Calculated properties

Task: estimate the r²SCAN result for VNiC (P42/mmc).
Answer: highest magnetic moment on any atom 0.52 μ_B, μ0M 0.00 T, Fermi-level spin polarization magnitude 0.00 % and energy change from FM to the most stable non-FM ordering -5 meV per magnetic atom

Task: estimate the r2SCAN+rVV10 result for 3R-niobium disulfide.
Answer: B0 51 GPa
In experiments on NbS2 (R3m), the bulk modulus is 57 GPa (3-layer polytype, powder X-ray diffraction in a diamond anvil cell to 14 GPa).

Q: What does r²SCAN give for Ba6SrI14 (R-3)?
A: The calculated band gap Eg is 3.92 eV.

Q: What does r2SCAN+rVV10 give for Au1 Sb5 Ti3 (P4/mbm)?
A: The formation enthalpy is -0.33 eV/atom.

Q: What does r²SCAN give for K1 O3 Tc1 (Pm-3m)?
A: The B0 is 200 GPa.

Task: estimate the r²SCAN result for Al1 F7 Sn1 (P3_121).
Answer: B0 40 GPa

Q: What does r2SCAN+rVV10 give for AgMn2GaTe4 (C2)?
A: The highest magnetic moment on any atom is 4.19 μ_B, the μ0M is 0.00 T and the energy change from FM to the most stable non-FM ordering is -356 meV per magnetic atom.

Q: What does r2SCAN+rVV10 give for Cu1 Pt1 Se2 (P-3m1)?
A: The density ρ is 9.78 g/cm³, the cohesive energy of the solid is 4.06 eV/atom and the density of states at the Fermi energy is 0.452 per eV per atom.

Task: estimate the r2SCAN+rVV10 result for MoRuAs2 (P21).
Answer: formation enthalpy -0.21 eV/atom

Q: What does r2SCAN+rVV10 give for P2 Ru2 Se1 (P2_1)?
A: The mean atomic volume is 15.2 Å3/atom.

Task: estimate the r2SCAN+U+rVV10 result for Cl4 O1 V2 (Pmmn).
Answer: highest magnetic moment on any atom 1.43 μ_B, μ0M 0.00 T and energy change from FM to the most stable non-FM ordering -6 meV per magnetic atom

Q: What does r²SCAN give for Mo2 O7 Sr1 (P2_1/c)?
A: The density ρ is 4.10 g/cm³, the formation energy ΔEcp relative to the most competing phases is 27 meV/atom and the cohesive energy of the solid is 5.76 eV/atom.

Q: What does r²SCAN give for Al4 Si3 (Pmma)?
A: The mean atomic volume is 17.9 Å3/atom.

Task: estimate the r2SCAN+rVV10 result for aluminum sulfide (C2/m) (spin-paired calculation).
Answer: mean atomic volume 18.7 Å3/atom

Task: estimate the r²SCAN result for Cu5 Ga1 O4 (P1).
Answer: density ρ 6.82 g/cm³, formation energy ΔEcp relative to the most competing phases 36 meV/atom, cohesive energy of the solid 4.24 eV/atom and density of states at the Fermi energy 0.08 per eV per atom

Q: What does r2SCAN+rVV10 give for Ag3 Bi2 Sn5 (Cmmm)?
A: The density ρ is 8.73 g/cm³, the formation energy ΔEcp relative to the most competing phases is 68 meV/atom, the cohesive energy of the solid is 3.12 eV/atom and the density of states at the Fermi energy is 0.43 per eV per atom.

Task: estimate the r²SCAN result for In1 Sb4 Sc1 Sr3 (Cm).
Answer: calculated minimum direct band gap 0.83 eV

Task: estimate the r2SCAN+rVV10 result for ScSnSbS5 (P21/m).
Answer: density ρ 3.88 g/cm³, formation energy ΔEcp relative to the most competing phases 19 meV/atom and cohesive energy of the solid 4.20 eV/atom

Task: estimate the r²SCAN result for Ca3 Ir1 O5 (Pmma).
Answer: formation enthalpy -2.46 eV/atom

Task: estimate the HSE result for cubic nickel oxide.
Answer: calculated band gap Eg 4.59 eV
Measurements on it find a band gap of 3.8 eV (rocksalt, reflectance).

Q: What does GGA-PBEsol give for MnTaN (P4/nmm)?
A: The magnetization M is 0.28 Bohr magnetons per atom.

Task: estimate the r²SCAN result for Os2 Ta1 Zr1 (Pm-3m).
Answer: formation enthalpy -0.43 eV/atom

Q: What does r2SCAN+rVV10 give for As1 Sb1 Sn1 Te1 Zn2 (P3m1)?
A: The shear modulus is 23 GPa and the E-modulus is 61 GPa.

Q: What does G0W0 from HSE06 give for Fe1 O3 V1 (R-3) (start: HSE06)?
A: The HSE06+G0W0 band gap is 1.63 eV, the smallest same-spin direct gap from G0W0 on top of HSE06 is 1.81 eV, the spin splitting of the conduction band edge (HSE06+G0W0) is 1.92 eV and the valence band edge spin splitting (HSE06+G0W0) is 2.02 eV.

Q: What does r²SCAN give for a (11-24)-oriented surface of B4 Ta1 Ti1 (P6/mmm)?
A: The electron work function is 4.28 eV.

Task: estimate the r2SCAN+rVV10 result for Al2 Ba2 Se5 (C2/c).
Answer: mean atomic volume 29.0 Å3/atom

Task: estimate the r²SCAN result for Ni2 Pt3 (P4/m).
Answer: highest magnetic moment on any atom 0.98 μ_B, μ0M 0.49 T, Fermi-level spin polarization magnitude 60 % and energy change from FM to the most stable non-FM ordering 33 meV per magnetic atom

Q: What does r²SCAN give for the (011) surface of HgSiSF6 (P-1)?
A: The surface energy σ is 0.13 J m⁻².

Task: estimate the r2SCAN+rVV10 result for IrWSe5 (P21).
Answer: formation enthalpy -0.40 eV/atom

Q: What does r²SCAN give for Ca2 Mn1 Nb1 O6 (P1)?
A: The magnetization M is 0.40 Bohr magnetons per atom.

Q: What does r2SCAN+rVV10 give for Bi1 O4 Pt1 (P2)?
A: The formation enthalpy is -0.93 eV/atom.

Q: What does r²SCAN give for Ca4 O1 P2 (I4/mmm)?
A: The shear modulus is 49 GPa and the E-modulus is 117 GPa.